Crystal, Space group, Case, observed, Method, Remark, Result
CuH₄CoO₄, P1̄, +1.6% [100] uniaxial strain, -, DFT (LDA), -, largest on-site spin moment 2.599 μ_B
Na2ZnVF7, Imma, -, -, DFT-r2SCAN, -, largest on-site spin moment 1.860 μ_B
CsNiFeF₆, Imma, -, -, PBE+U, -, largest on-site spin moment 4.420 μ_B
FeMnSSe, R3m, under biaxial strain of +2.4% in the (101̄0) plane, -, HSEsol, -, largest on-site spin moment 4.149 μ_B
Mn₃Pt₂Si, I4̄2d, -, -, DFT-PBE, -, largest on-site spin moment 3.690 μ_B
La₃TiAl₂O₉, P4/mmm, -, -, DFT-PBEsol, doubtful, largest on-site spin moment 0.422 μ_B
AgCrO₂, C2/m, under biaxial strain of +0.75% in the (010) plane, -, DFT-PBEsol, -, largest on-site spin moment 2.645 μ_B; ΔE vs. the undeformed cell 1.151 meV per atom; direction-averaged in-plane stress σ_ip (positive for tension) 2.542 GPa
Na₇Mn₅O₁₂, C2, -, -, DFT-r2SCAN, -, largest on-site spin moment 3.830 μ_B
K₂ReBr₆, Fm3̄m, with the lattice vectors of K₂ReCl₆, -, DFT-PBEsol, -, largest on-site spin moment 1.835 μ_B
Ta3IrNi2, Pmma, -, -, DFT-PBE, -, largest on-site spin moment 0.000 μ_B
1T-VCl₂, P3̄m1, -, -, PBE+U, not the ground state, largest on-site spin moment 2.637 μ_B
BaAgFeF6, P-31c, -, -, PBE+U, -, largest on-site spin moment 4.430 μ_B
LaBiFe₂O₆, P4/mmm, -, -, PBE+U, -, largest on-site spin moment 4.226 μ_B
CuF2, -, "sheet, on the lattice of AgF2", -, DFT-PBEsol, -, largest on-site spin moment 0.654 μ_B
MnVO₃, R3̄, -, -, HSEsol, -, largest on-site spin moment 4.033 μ_B
Mn₂GeMoO₇, Cm, under biaxial strain of -2% in the (001) plane, -, DFT-PBEsol, -, largest on-site spin moment 4.283 μ_B; ΔE vs. the undeformed cell 5.798 meV per atom; direction-averaged in-plane stress σ_ip (positive for tension) -3.369 GPa
K₂NiF₄, I4/mmm, +4.5% [100]/[001] shear strain, "unstrained K2NiF4 (K2NiF4 type, I4/mmm): ordered moment = 2 μB (for Ni)", DFT-PBE, -, largest on-site spin moment 1.593 μ_B; ΔE vs. the undeformed cell 1.725 meV per atom; shear component of the stress tensor 0.781 GPa
paraelectric hexagonal YMnO₃, -, under biaxial strain of +2% in the (101̄0) plane, "unstrained YMnO3 (P63cm): ordered moment = 3.3 μB (for Mn, 10 K, neutron powder diffraction)", LDA+U, -, largest on-site spin moment 3.859 μ_B
BaNb4V2O16, Amm2, -, -, PBE+U, -, largest on-site spin moment 0.000 μ_B
MgFe₂O₄, Fd3̄m, -, "ordered moment = 3.89 μB (spinel, for Fe, Fe3+ on tetrahedral A site, 14 mol% Mg on A sites, neutron diffraction)", PBE+U, -, largest on-site spin moment 4.310 μ_B
Ni-diopside (CaNiSi₂O₆), -, +2% [001] uniaxial strain, -, DFT-r2SCAN, -, largest on-site spin moment 1.715 μ_B
cubic elpasolite Rb₂KCrF₆, -, -, -, PBE+U, -, largest on-site spin moment 2.910 μ_B
VHf₂NbO₈, Cmm2, -, -, DFT-r2SCAN, -, largest on-site spin moment 1.739 μ_B
CsTiBr₃, P6₃/mmc, -, -, DFT-r2SCAN, "doubtful: the k-mesh, or the interpolation on it, may be too coarse", largest on-site spin moment 1.635 μ_B